First-principles data

DFT (r2SCAN) predicts that AgLaCuGa2 in I-4m2 has a density of states within about 0.2 eV of the Fermi energy of 0.513 states/eV per atom, an unscreened plasma energy averaged over polarisation directions of 5.431 eV, an intraband plasma energy for polarisation parallel to the basal plane of 4.935 eV, an unscreened plasma frequency along c of 6.307 eV, a ρ_0λ averaged over transport directions of 12.24 10⁻¹⁶ Ω m² and a ρλ figure of merit for basal-plane transport of 14.57 10⁻¹⁶ Ω m².
DFT (PBEsol) predicts that PtNiCuAl₃ in P3m1 has a ρλ figure of merit for basal-plane transport of 10.66 10⁻¹⁶ Ω m², a ρ × λ parallel to the c axis of 16.42 10⁻¹⁶ Ω m², a polycrystalline Poisson's ratio ν (Hill average) of 0.340, an isotropic aggregate V_P of 5.405 km/s, a transverse sound velocity v_t of the polycrystalline aggregate of 2.659 km/s and an elastic Debye temperature θ_D of 378.1 K.
hybrid DFT (HSE06) gives MgH2CdO2Cl2 in P3m1 a calculated bandgap of 4.52 eV.
DFT-LDA gives Al4PAsSb2 in Pmm2 (remark: doubtful) an electron effective mass of 0.32 m₀.
MS-PBEl gives Hg5S3SeTe in R3m an atomic volume of 28.9 Å³ per atom.
DFT (PBEsol) predicts that V₅TaIr₂ in P4̄m2 has a minimum optical phonon frequency ω_min at the Γ point (imaginary modes negative) of 125.2 1/cm, a basal-plane resistivity due to electron-phonon scattering at room temperature of 26.86 μΩ-cm, a 300 K lattice-scattering resistivity along c of 27.76 μΩ-cm, an electron-phonon coupling parameter of 0.347 and an electron mean free path at room temperature of 5.273 nm.
HISS+SOC predicts that Ta₂O₅ in C2/m (+2% biaxial strain parallel to (100), zero out-of-plane strain) has a calculated lowest direct bandgap of 5.549 eV. When unstrained Ta2O5 (Amm2) is measured, the band gap is 4.0 eV (powder, diffuse reflectance).
rVV10 predicts that HfW₂O₈ in P3̄m1 (remark: doubtful: it relaxed to a cell whose proportions differ from the given one's by over 8%) has an atomic volume of 16.1 Å³ per atom.